Simulation summary

According to HSE06@PBE, ordered Ga0.5Al0.5Sb (Cm) has a computed band gap of 1.12 eV. At the HSE06+D3 level, a sheet of RhBr3 (C2/m) (3 layers) shows a computed band gap of 2.73 eV. At the optPBE-vdW level, Sc3RuCoAl4 (P-6) shows a computed band gap of 0.00 eV. According to LDA, a (110) slab of CoRuTaZn (F-43m) (thickness t = 16.9 Å) has a computed band gap of 0.00 eV. According to HSE06, CaIn7Pd2 (I4/mmm) has a computed band gap of 0.00 eV. At the HISS level, a (11-20) film of CuGaMn (approximately 8 Å thick) shows a computed band gap of 0.00 eV. At the r2SCAN level, Fe2Si8As3P5 (P1) shows a computed band gap of 1.27 eV. According to HSE06, a (10-11) slab of Ag2Mg6Pt (P-3m1) (thickness t = 3.7 Å) has a computed band gap of 0.00 eV. According to rMS-RPBEl, a sheet of Ge2SbSe3 (P21/m) (2 layers) has a computed band gap of 0.00 eV. At the HISS level, a (100) slab of ordered InAs0.5Sb0.5 (P4/nmm) (thickness t = 8.5 Å) shows a computed band gap of 0.00 eV. Experiment gives InAs0.5Sb0.5 (alloy, zinc blende, F-43m) a band gap of 0.11 eV (film, 5 K, magneto-infrared transmission). At the HSE06 level, the (100) surface of Ag4Cu3 (I4mm) (7.1 Å film) shows a computed band gap of 0.00 eV. According to r2SCAN, AgCo4Nb3 (C2/m) has a computed band gap of 0.00 eV. According to r2SCAN, a (110) slab of zircon-type CrEuO4 (thickness t = 5.2 Å) has a computed band gap of 0.00 eV. According to optB86b-vdW, PtTa (P4/mmm) has a computed band gap of 0.00 eV. In the lab, PtTa (phase not stated) shows a band gap of 0 eV (a metal, no gap). According to mTASK, CaN2SrZn (I4mm) has a computed band gap of 2.12 eV. According to rVV10, a sheet of NbTe8V3 (R-3m) (2-layer) has a computed band gap of 0.00 eV. At the HSE06 level, a (101) slab of Rh2Sn2Sr (I4/mmm) (thickness t = 4.1 Å) shows a computed band gap of 0.00 eV. According to PBEsol, a (010) slab of double perovskite InO6ReSr2 (thickness t = 11.5 Å) has a computed band gap of 0.00 eV. At the N12 level, a (110) slab of Fe2MnNi2Pt (P4mm) (thickness t = 3.7 Å) (remark: not the ground state) shows a computed band gap of 0.00 eV. According to N12, a (110) slab of GaPd2SbTi2 (I-42d) (thickness t = 4.3 Å) has a computed band gap of 0.00 eV. At the PBEsol level, Cd2GaLiS3Se (Cm) shows a computed band gap of 1.73 eV. According to r2SCAN, a (10-10) slab of ordered PbSn2S1.5Se1.5 (P-3m1) (thickness t = 3.6 Å) has a computed band gap of 0.87 eV. According to PBEsol, a (010) slab of Cu2HfSe5Sr2 (C2/m) (thickness t = 6.0 Å) has a computed band gap of 0.00 eV. According to LDA, a (110) slab of S4SnTi (Imma) (thickness t = 7.5 Å) has a computed band gap of 0.54 eV.